When MoO3 in P63/m is calculated with G0W0@r2SCAN (with r2SCAN's spin-orbit coupling added), the calculated direct QP gap (G₀W₀+SOC) is 5.15 eV and the smallest vertical gap minus band gap by single-shot GW including spin-orbit effects is 0.11 eV. When nickel copper germanide (Ni₅CuGe₂) in I4/mmm is calculated with DFT-r2SCAN, the B0 is 205 GPa. When As₂Ni₂O₇ in P3̄ is calculated with r2SCAN+rVV10, the maximum local moment m_max is 1.62 μB, the magnetisation μ0M is 0.00 T and the E(lowest non-FM order) − E(FM) is -9 meV per magnetic atom. When intermetallic Ni₄ZnGa₃ in Im3̄m is calculated with DFT-r2SCAN, the modulus of rigidity (G) is 49 GPa and the Young's modulus E is 134 GPa. We ran DFT-HSE06 on Ti2SnO6 in Fddd and found that its calculated direct band gap is 4.28 eV, its calculated E_gap with SO coupling is 4.28 eV, its mass density is 4.73 g/cm^3 and its E_compound − E_competing phases is 48 meV per atom. When a (0001) slab of titanium vanadium oxide (TiVO₃) in R3c is calculated with DFT-r2SCAN (remark: may be polar), the surface formation energy is 1.71 J m-2. When the (110) surface of TlIn7P8 in F-43m is calculated with r2SCAN+rVV10, the ΔE_ads (molecularly adsorbed H₂S, this calculation's functional) is -0.87 eV. We ran the study of doping limits (r2SCAN, against HSE06's band edges) on Ge₆SiSn in I4̄2m and found that its E_pin(p-type) − E_VBM is -1.47 eV and its n-type doping limit below the CBM is -0.74 eV. We ran r2SCAN+rVV10 on Al₂Mg₂NaSbTe₄ in C2 and found that its heat of formation is -0.72 eV/atom. When intermetallic Li₂Co₂Ga₃ in I4/mmm is calculated with DFT-PBEsol, the heat of formation is -0.28 eV/atom. We ran DFT-r2SCAN on molybdenum iron arsenide (MoFe₆As₄) in I4mm and found that its heat of formation is 0.04 eV/atom. When YWN3 in R3c is calculated with DFT-HSE06, the calculated direct band gap is 2.58 eV. We ran DFT-r2SCAN on a (100) slab of barium iridium arsenide (BaIrAs₂) in C2/m and found that its work function φ is 4.19 eV. When In2S3 in Cc is calculated with HSE06+D3, the volume is 25.0 Å³/atom. When In2S3 (R-3c) is measured, the volume is 21.83 Å³/atom (diffraction). When lead copper ruthenium oxide (Pb₃CuRu₄O₁₄) in R3̄m is calculated with DFT-r2SCAN, the B0 is 154 GPa. We ran a search for hops corrected in HSE06 (with a learned potential, which alone relaxed some or all structures) on Mg₃₂S₆Se₂₅Te in P6̄m2 (ion: Mg, by: vacancy, directions: 1) and found that its V_Mg hopping barrier E_mig for the easiest percolating pathway at the HSE06 level is 0.15 eV.